Calculated properties

Task: estimate the EAM (force field) result for Pt2Ag5 in C2/m.
Answer: average volume per atom 16 Å³/atom

Task: estimate the DFT (LDA) result for TiZrGeS₆ in P3m1 (remark: doubtful: it includes the strain energy of another functional's geometry).
Answer: formation enthalpy -1.1 eV per atom

Q: What does vdW-DF3-opt1 give for InScY₂N₄ in P4/mmm (ε_biax = +1.5% in the (001) plane)?
A: The total energy per atom referenced to zero strain is 6.335 meV/atom and the half-trace of the in-plane stress tensor (compression negative) is 5.075 GPa.

Q: What does r²SCAN+D3(BJ) give for OsHBr₆ in C2/m (pressurized to 2 GPa)?
A: The longest Os bond length in the first coordination shell is 2.505 Å and the relative change in volume ΔV/V0 is -10.15 %.

Experiment gives HgS (F-43m) an optical gap of 0.54 eV (film, absorption edge from transmission and reflection).
Q: What does HSE03 give for β-HgS in F-43m?
A: The calculated E_gap is 0.2 eV.

Q: What does DFT-PBEsol give for Zn₈S₃Se₅ in R3m (remark: without LO-TO splitting)?
A: The highest-frequency Γ mode without LO–TO splitting is 328 cm⁻¹.

Task: estimate the hybrid DFT (HSE06) result for Ag2CdZrS4 in I-42m.
Answer: calculated E_gap 2.3 eV

Q: What does DFT (r2SCAN) give for Pt₂RhRu in P4/mmm (remark: without LO-TO splitting)?
A: The highest-frequency Γ mode without LO–TO splitting is 211 cm⁻¹.

In the lab, GaP (F-43m) shows a volume of 20.24 Å³/atom (diffraction).
Task: estimate the DFT-PBEsol result for GaP in Cmc2₁.
Answer: average volume per atom 20 Å³/atom

Task: estimate the PET-MAD-S 1.6 (machine-learned potential) result for InSc₂N₃ in Immm (biaxially strained by +1.6% in the (010) plane, cell otherwise fixed).
Answer: total energy per atom referenced to zero strain 8.380 meV/atom and half-trace of the in-plane stress tensor (compression negative) 6.804 GPa

Measurements on unstrained Pd3Ti (Pm-3m) find a volume of 13.94 Å³/atom (diffraction).
Q: What does DFT-PBEsol give for L12 Pd₃Ti (ε_biax = +0.75% in the (111) plane)?
A: The average volume per atom is 15 Å³/atom.

Q: What does DFT (LDA) give for ZnRhMg in I4mm?
A: The average volume per atom is 14 Å³/atom.

Task: estimate the PET-OMat-S (machine-learned potential) result for Na2Rb2SSe in P4mm (remark: without LO-TO splitting).
Answer: highest-frequency Γ mode without LO–TO splitting 242 cm⁻¹

Task: estimate the BLYP result for VMgGe in P4/nmm.
Answer: density of states within about 0.2 eV of the Fermi energy 0.610 states/eV per atom

Q: What does DFT (r2SCAN) give for InB₄P₃As₂ in R3m (pressurized to 1.5 GPa)?
A: The softest optical mode frequency at q = 0 (negative if unstable) is 28.64 cm⁻¹.

Task: estimate the hybrid DFT (HSE06) result for Y2Si2O7 in Fd-3m.
Answer: calculated minimum direct band gap 6.879 eV

Task: estimate the GAM result for Al₂GaYN₄ in Pmm2.
Answer: formation enthalpy -0.5 eV per atom

Q: What does DFT (r2SCAN) give for GaAlP2 in P-4m2?
A: The lattice parameter a is 3.864 Å, the c-axis length is 5.457 Å, the calculated density is 3.233 g/cm³, the average nearest-neighbour interatomic distance is 2.365 Å, the distance from gallium to the closest atom in its first coordination shell is 2.367 Å and the longest Ga bond length in the first coordination shell is 2.367 Å.

Task: estimate the HSE12s result for Ge₃Sb₂Se₂Te₄ in R3m.
Answer: calculated minimum direct band gap 0.330 eV

Q: What does DFT-PBEsol give for WTiCN in I4₁md?
A: The average volume per atom is 10 Å³/atom.

Task: estimate the TPSS result for Zn₄LaCa in F-43m (remark: doubtful: it includes the strain energy of another functional's geometry).
Answer: formation enthalpy -0.3 eV per atom

Q: What does DFT (r2SCAN) give for ZrTiSi2 in Pmc21?
A: The bulk resistivity at room temperature is 23 uOhm cm.

Q: What does PET-OMAD-S (machine-learned potential) give for Sn₂SiGe₃ in Cm?
A: The softest optical mode frequency at q = 0 (negative if unstable) is 54.79 cm⁻¹, the orientation-averaged phonon thermal conductivity at room temperature is 14.40 W/(m·K) and the average lattice thermal conductivity of the isotopically pure crystal at room temperature is 15.44 W/(m·K).

Task: estimate the hybrid DFT (HSE06) result for HgCd₃Se₄ in R3m.
Answer: average volume per atom 29 Å³/atom